Simulation summary

Ga<sub>5</sub>Ge<sub>2</sub> in Aem2, #39 (NM calculation) was studied in r²SCAN, where its volume equals 24 A^3/atom.
alpha-NiS was studied in r2SCAN+rVV10, where its volume equals 14 A^3/atom. Measurements on it find a volume of 13.71 Å³/atom (300 K, diffraction).
MoV<sub>2</sub>O<sub>4</sub> in Cc, #9 was studied in r2SCAN+U, where its volume equals 11 A^3/atom.
Within r2SCAN+rVV10, AlFe<sub>2</sub>Sb in R-3m, #166 is found to have a volume of 17 A^3/atom.
Nb3N in C2221 was studied in GGA-PBEsol, where its volume equals 15 A^3/atom.
NiCuF<sub>8</sub> in P2/c, #13 was studied in r²SCAN, where its volume equals 11 A^3/atom.
Co<sub>3</sub>VY in Pmmn, #59 was studied in r²SCAN, where its volume equals 15 A^3/atom.
Within r²SCAN, FeTi<sub>6</sub>C<sub>7</sub> in R-3, #148 is found to have a volume of 10 A^3/atom.
Within r²SCAN, Y2Cu2O5 in I41/amd is found to have a volume of 13 A^3/atom. In experiments on Y2Cu2O5 (Pna21), the volume is 13.05 Å³/atom (diffraction).
CoTcSi<sub>2</sub> in P2<sub>1</sub>, #4 (NM calculation) was studied in r²SCAN, where its volume equals 12 A^3/atom.
Bi<sub>5</sub>MnLaCa<sub>3</sub> in R-3m, #166 was studied in r²SCAN, where its volume equals 33 A^3/atom.
FeYSr<sub>3</sub>N<sub>4</sub> in P2<sub>1</sub>, #4 was studied in r²SCAN, where its volume equals 18 A^3/atom.
Within r2SCAN+rVV10, NiSe4 in P1 is found to have a volume of 23 A^3/atom.
CuAlS2 in C222 was studied in r²SCAN, where its volume equals 19 A^3/atom. As measured, CuAlS2 (I-42d) has a volume of 18.57 Å³/atom (diffraction).
MoY in R-3m, #166 was studied in r²SCAN, where its volume equals 25 A^3/atom.
Within r²SCAN, RuNiW in P2<sub>1</sub>/m, #11 is found to have a volume of 13 A^3/atom.
Within r2SCAN+rVV10, PdScAlTe5 in P3m1 is found to have a volume of 28 A^3/atom.
fergusonite NbYO<sub>4</sub> in C2/c, #15 was studied in r²SCAN, where its volume equals 12 A^3/atom. Measurements on NbYO4 (C2/c) find a volume of 12.22 Å³/atom (diffraction).
Within r2SCAN+rVV10, AlScNiS<sub>4</sub> in Pnma, #62 is found to have a volume of 19 A^3/atom.
Within r2SCAN+rVV10, Au<sub>2</sub>SbI in P3, #143 is found to have a volume of 28 A^3/atom.
CoN in F-43m, #216 was studied in r²SCAN, where its volume equals 10 A^3/atom.
Within r²SCAN, CaPtOF2 in Pmmm is found to have a volume of 13 A^3/atom.
Within r²SCAN, Al<sub>3</sub>LuO<sub>6</sub> in P2<sub>1</sub>/c, #14 (NM calculation) is found to have a volume of 9 A^3/atom.
Within r²SCAN, AuPt<sub>2</sub>Pd in C2/m, #12 is found to have a volume of 16 A^3/atom.